First-principles data

formula  space group  system  functional  calculated E_gap [eV]  expt.
GaAlSb₂  Pmn2₁, #31  -  HSE06 hybrid DFT  1.06  -
MgZn₄S₄Se  Imm2, #44  -  HSE06 hybrid DFT  3.08  -
Ge₂C  I4₁/amd, #141  -  HISS  0.00  -
CaRuCuSi₂  -  (100)-cut slab, ~8 Å thick, outermost Ca replaced by La  GGA-PBEsol  0.00  -
Lu₂Ge₂O₇  C2/m, #12  -  HSE06 hybrid DFT  5.74  -
Nb₅Ru₃ (110)  P4/mmm, #123  6.7 Å thick film  HSE06 hybrid DFT  0.00  -
LaIrRhSnP  P4/nmm  (100) surface, 8.2 Å film  GGA-PBEsol  0.00  -
Ba2IrO4  I4/mmm  -  HSE06 hybrid DFT  0.00  Ba2IrO4 (I4/mmm): band gap = 0.11 eV (film, 295 K, optical absorption edge)